1. Zn2Mg3O5 (R-3m, #166): MACE-MPA-0 (machine-learned potential) lowest zone-centre optic mode frequency (negative when imaginary) 88.51 1/cm
2. GaIn4BSb6 (Cm, #8): r2SCAN average volume per atom 31.0 A^3/atom
3. Ni3Pt3Fe2 (Pmmm, #47): EAM (force field) incompressibility 194 GPa
4. Hg5SSe4 (R3m, #160), +1% [0001] uniaxial strain: PBEsol theoretical energy gap 0.00 eV
5. hexagonal close-packed Lu: r²SCAN+rVV10 DOS within ~0.2 eV of E_F 1.612 states/eV per atom, ⟨v_F⟩ 3.178 10⁵ m/s
6. InAl2YN4 (P2/m, #10), constrained to the YSc2InN4 lattice: HSE06 theoretical direct band gap 1.615 eV
7. Ni7PdSi8 (Cm, #8): MACE-MPA-0 (machine-learned potential) isotropic shear modulus μ (Hill approximation) 70.56 GPa, E_Hill 184.7 GPa, ν_H 0.308, longitudinal acoustic velocity (polycrystalline average) 6.412 km s⁻¹, transverse sound velocity v_t of the polycrystalline aggregate 3.374 km s⁻¹, Debye temperature from elastic constants 485.0 K
8. Cu3Ge (P-6m2), -1.5% biaxial strain in the (0001) plane: PBE DOS within ~0.2 eV of E_F 0.289 states/eV per atom, ⟨v_F⟩ 10.23 10⁵ m/s, average of the two in-plane principal stresses (tension taken as positive) -3.088 GPa
9. vacancy-ordered double perovskite PtCs2I6: PBEsol average volume per atom 39.9 A^3/atom; vs experiment: volume 38.59 Å³/atom (diffraction)
10. Ti2NiFeO6 (R3, #146), (0001) plane strained biaxially by -2%: PBE magnetization M 0.60 μB per atom
11. GeSi2O6 (C2, #5), (001) plane strained biaxially by +1%: HSE06@PBE theoretical energy gap 6.45 eV
12. NaCl-type YSe: LDA incompressibility 96 GPa; vs experiment: bulk modulus 82 GPa
13. LaPt3B (Pm-3m), at 4 GPa: r2SCAN theoretical energy gap 0.00 eV
14. Pt2TiS2Se4, sheet, uniaxial Δa/a_0 = +2%, with a the shortest lattice vector: SCAN theoretical direct band gap 1.098 eV
15. MoWS2Se2 (P-6m2, #187), (0001) plane strained biaxially by -1.5%: r2SCAN theoretical energy gap 0.97 eV; vs experiment: MoWS2Se2 (alloy, P63/mmc): optical gap 1.74 eV (nanostructure, UV-Vis absorbance)
16. Co9Rh2Ir (P-62m, #189), (0001) plane strained biaxially by +1.5%: LDA (remark: doubtful: the average over energy may be far from the value at the Fermi level itself, and can even change the other way) DOS within ~0.4 eV of E_F 1.284 states/eV per atom
17. FeCoB (Fmmm), +1.5% shear strain between [010] and [100]: PBEsol DOS within ~0.2 eV of E_F 0.829 states/eV per atom, spin polarisation near the Fermi level -20.01 %, maximum spin magnetic moment on a single atom 1.768 μ_B, strain energy per atom 0.914 meV/atom, τ 2.277 GPa
18. Pd3Pt3Fe2 (P-4m2, #115): EAM (force field) elastic constant C44 98.20 GPa, ν_H 0.368, longitudinal acoustic velocity (polycrystalline average) 4.742 km s⁻¹, transverse sound velocity v_t of the polycrystalline aggregate 2.166 km s⁻¹, Debye temperature from elastic constants 302.7 K
19. Ga2AlN3 (Imm2, #44), (001) plane strained biaxially by +1.5%: PBEsol lowest zone-centre optic mode frequency (negative when imaginary) 177.3 1/cm, ε_∞ (isotropic average) 5.502, long-wavelength index of refraction (isotropic average) 2.345
20. 3C-SiC (F-43m, #216): Vashishta (force field) energy per atom referenced to the R3m structure -10.21 meV/atom
21. V2LaLiO7 (I-4m2, #119): r2SCAN (remark: doubtful: the result may have an error that comes from the set-up or the analysis) hole effective mass (harmonic mean over directions) 1.343 m_e
22. Sn3CaO4, sheet, biaxially strained in plane by +2%: PBE theoretical energy gap 1.93 eV
23. ScGa2AlN4 (P3m1): PET-OMAD-S (machine-learned potential) formation energy per atom -1.07 eV per atom
24. YLaMgO4 (I4mm, #107), P = 6 GPa: LDA (remark: doubtful) hole effective mass (harmonic mean over directions) 1.648 m_e
25. NbCu3S2Te2 (Cmm2, #35): PBEsol formation energy per atom -0.27 eV per atom
26. WO3 (Pm-3m, #221), -0.5% [110] uniaxial strain: PET-OMAD-S (machine-learned potential) average volume per atom 13.8 A^3/atom; vs experiment: unstrained WO3 (P21/c): volume 13.24 Å³/atom (diffraction)
27. MoCrN2 (Cm, #8): PBE DOS within ~0.2 eV of E_F 0.544 states/eV per atom, ⟨v_F⟩ 3.859 10⁵ m/s
28. zinc blende LiCl: rev-vdW-DF2 formation energy per atom -2.00 eV per atom; vs experiment: LiCl (cubic, Fm-3m): formation enthalpy -408.8 kJ/mol, or -2.118 eV/atom (298 K)
29. AlNi2As (Pmn2_1, #31), (001) plane strained biaxially by +1.6%: PET-OMAD-S (machine-learned potential) strain energy per atom 3.052 meV/atom, average of the two in-plane principal stresses (tension taken as positive) 2.272 GPa
30. Hf3Zr2N5 (Immm), -1.5% uniaxial strain along [010]: PBEsol maximum first-shell bond length around hafnium 2.271 Å, average Poisson strain 0.254 %
31. SnSi5C6 (C2, #5), (100) plane strained biaxially by +0.8%: r2SCAN CBM effective mass 0.29 m_e
32. Cd2Sn3MgO6 (P4mm, #99), P = 3 GPa: PBE+D3(BJ) relative volume change -7.350 %